The (001) surface plane of BaFe2Se3 (space group Pnma) (4.5 Å film) was studied in DFT-PBEsol (remark: not the ground state), where its electron affinity (EA) equals 4.55 eV.

The (010) surface of MnP-type PdSi (space group Pnma) (6.9 Å film) was studied in DFT-PBE, where its WF equals 4.62 eV.

Within DFT-PBE, MoN2Ta (space group P-3m1) is found to have an elastic constant C33 of 764.1 GPa, an elastic constant C44 of 259.8 GPa and a Hill-averaged Poisson ratio of 0.238.

Within DFT-PBE, the (11-20) surface plane of CdHgSe2 (space group P3m1) (8.8 Å film) is found to have a surface energy of 0.16 J/m2.

The (101) surface of tetragonal YBa2Cu3O6 (space group P4/mmm) (7.4 Å film) was studied in PW91, where its density of states within about 0.2 eV of the Fermi energy equals 0.590 states/eV per atom.

GeO4Ti (space group Cmmm) was studied in PET-OMat-S (machine-learned potential), where its cell volume per atom equals 10.3 Å3/atom.

As2HgO6 (space group P-31m) was studied in DFT-HSE06, where its calculated energy gap equals 2.18 eV.

Within revPBE, an atomically thin sheet of MoTe4W is found to have a density of states within about 0.4 eV of the Fermi energy of 0.248 states/eV per atom.

The (100) surface plane of O4SnTi (space group I-4m2) (3.9 Å film) was studied in PBEsol+U (remark: doubtful: it includes the strain energy of another functional's geometry), where its surface energy equals 0.77 J/m2.

Within DFT (LDA), GaAlNP (space group Pmm2) is found to have a density of states within about 0.4 eV of the Fermi energy of 0.052 states/eV per atom.

Within HSE06@PBE, the (0001) surface plane of GaInO3 (space group R-3) (14.0 Å film) is found to have a calculated minimum direct band gap of 3.487 eV. Experiment gives bulk GaInO3 (β-Ga2O3 type, C2/m) a band gap of 3.3 eV (approximate).

potassium pentafluoroaluminate (space group P4/mmm) was studied in DFT-PBEsol, where its lattice parameter a equals 5.898 Å and its unit cell dimension c equals 3.714 Å. Experiment gives it a = 5.965, c = 3.699 Å (diffraction).

A Sb_{Te} center in vacancy-ordered double perovskite cesium tellurium iodide (1 in 4) was studied in PET-MAD-S 1.6 (machine-learned potential), where its energy of substitution equals -0.55 eV.

Within DFT-PBE, the (11-20) surface of SiGe (space group P-3m1) (4.0 Å film, hydrogen-capped) is found to have a surface energy referenced to the bulk and molecular H2 of 0.219 J/m2.

SSe3Sn2 (space group Cm) was studied in TPSS, where its calculated energy gap equals 0.84 eV.

Within DFT-PBEsol, a neutral V_{Ga} center in zinc blende gallium arsenide (space group F-43m) (32-atom cell) (remark: doubtful: the moment doesn't fit the electron count, so bands are partly filled on this k-mesh) is found to have a total magnetic moment per cell of 1.647 μ_B and a highest spin moment of any atom of 0.085 μ_B.